Calculated properties

rhombohedral CaMgAu₂ (#166), (11-20) face, 9.3 Å thick layer by HSE06 -> computed electronic band gap 0.0 eV
tetragonal SrMg₂SnSi (#107), (100) face, 9.2 Å thick layer by LDA -> computed electronic band gap 0.0 eV
Sc2S2Se (Immm), (100) surface, 3.7 Å film by HSE12s -> computed electronic band gap 2.4 eV
tetragonal Ni₂AuIn₂ (#127), (100) face, 3.4 Å thick layer by HSE06 -> computed electronic band gap 0.0 eV
Nb2CN (Cmc21), (110) surface, 12.4 Å film by HSE12s -> computed electronic band gap 0.0 eV
trigonal BeZn₂Te₃ (#156), (11-20) face, 4.2 Å thick layer by HSE06 -> computed electronic band gap 3.4 eV
tetragonal Mn₂Ga₃ (#83), (110) face, 8.5 Å thick layer by PBEsol+DMFT -> computed electronic band gap 0.0 eV
Ca6SeTe4S (C2/m) by HSE06 -> computed electronic band gap 2.3 eV
Fe₅WSi₄, film with its surfaces parallel to the (110) planes, roughly 8 angstroms thick, using the ordered phase's crystallographic axes, outermost iron atoms replaced by osmium by HSE06 -> computed electronic band gap 0.0 eV
MgCd2S2Se (Imm2), (100) surface, 4.1 Å film by LDA -> computed electronic band gap 2.2 eV
monoclinic VB₃ (#12) by LDA -> computed electronic band gap 0.0 eV
orthorhombic ordered W₀.₂₅Mo₀.₇₅C (#31), (100) face, 5.8 Å thick layer by HSE06 -> computed electronic band gap 0.0 eV
tetragonal Sc₃Au₂Cu (#123), (110) face, 11.7 Å thick layer by HSE12s -> computed electronic band gap 0.0 eV
monoclinic CsAgS₃ (#15) by HSE06 -> computed electronic band gap 2.2 eV
Si2Ge (P43212) by r2SCAN -> computed electronic band gap 1.3 eV
tetragonal Pt₂Ni (#139), (001) face, 22.0 Å thick layer by HSE06 -> computed electronic band gap 0.0 eV
Mg₂AuAg, film with its surfaces parallel to the (110) planes, t ≈ 9 Å, outermost Ag atoms replaced with Pd by HSEsol -> computed electronic band gap 0.0 eV
monoclinic In₃P₂Sb (#8) by evGW0@r2SCAN -> computed electronic band gap 0.5 eV
Y3Rh2Sn (P4/mmm), (101) surface, 9.7 Å film by HISS -> computed electronic band gap 0.0 eV
orthorhombic Ba₂PtAuAl₄ (#38) by HISS -> computed electronic band gap 0.0 eV
NiHfAs₂, film with its surfaces parallel to the (100) planes, roughly 10 angstroms thick, using the ordered phase's crystallographic axes, outermost arsenic atoms replaced by bismuth by HSE06 -> computed electronic band gap 0.0 eV
orthorhombic silver antimony disulfide (AgSbS₂) (#62) by HSEsol+SOC -> computed electronic band gap 1.8 eV; vs expt.: AgSbS2 (miargyrite, monoclinic, Cc): band gap 1.72 eV (powder, diffuse reflectance spectroscopy)
CsLiMgS2 (I-4m2), (100) surface, 4.2 Å film by HSEsol -> computed electronic band gap 3.8 eV
orthorhombic MoRh₂ (#62), (100) face, 4.7 Å thick layer by HSE06 -> computed electronic band gap 0.0 eV; vs expt.: bulk MoRh2 (ε, hexagonal, P63/mmc): band gap 0 eV (a metal, no gap)